First-principles data

Compound; Symmetry; Case; experimental value; Theory; Calculated bandgap energy [eV]
Al5In2(11-20) surface; R-3m, No. 166; film 6.2 angstroms in thickness; -; DFT-PBE; 0.00
ordered Ge0.75Si0.25O2; Pmmm, No. 47; -; -; HSE06@PBE; 3.70
ordered In0.5Al0.5P0.5As0.5(11-20) surface; R3m, No. 160; film 8.1 angstroms in thickness; -; DFT-PBEsol; 1.24
CoNi3Si4; P2_1/m, No. 11; -; -; DFT-PBE; 0.00
calcite-type indium borate; -; -; band gap 5.4 eV (powder); HSE03; 4.49
ordered Na0.125Li0.875F; Fm-3m, No. 225; -; -; HSE06@PBE; 10.73
vacancy-ordered double perovskite Cs2SnBr6; Fm-3m; (111) surface, 6.2 Å film; -; DFT-PBEsol; 1.78
lithium orthotellurate(10-11) surface; R-3, No. 148; film 5.0 angstroms in thickness; -; GLLB-SC; 5.44
4H-SnS2; P63mc; sheet, 1 layer; bulk SnS2 (4-layer polytype, P63mc): band gap 2.22 eV (optical absorption); HSE06@PBE; 2.36
CdPb3SeTe3; Amm2, No. 38; -; -; DFT-PBE; 0.34
ordered PbS0.5Se0.5(110) surface; P4mm, No. 99; film 12.3 angstroms in thickness; bulk PbS0.5Se0.5 (alloy, Fm-3m): band gap 0.33 eV (300 K); DFT-HSE06; 1.65
AuPdPt2; Pmm2, No. 25; -; -; DFT-PBE; 0.00
ordered Hf0.5Ti0.5O2; Pmn2_1, No. 31; -; Hf0.5Ti0.5O2 (orthorhombic, Pbcn): optical gap 3.42 eV (film, as deposited, indirect allowed transition, XPS Hf:Ti 0.48:0.52, optical absorption); vdW-DF-cx; 3.42
ordered Sc0.25In0.5Al0.25N; -; film with its surfaces parallel to the (010) planes, thickness t ≈ 8 Å (ordered-cell indices), Sb substitution at the outermost N sites; -; HSEsol; 1.62
ordered InP0.6Sb0.4; Cm, No. 8; -; -; DFT-HSE06; 0.57
silicon nitride; -; film with its surfaces parallel to the (0001) planes, thickness: approx. 7 Å; -; HSE06@PBE; 3.30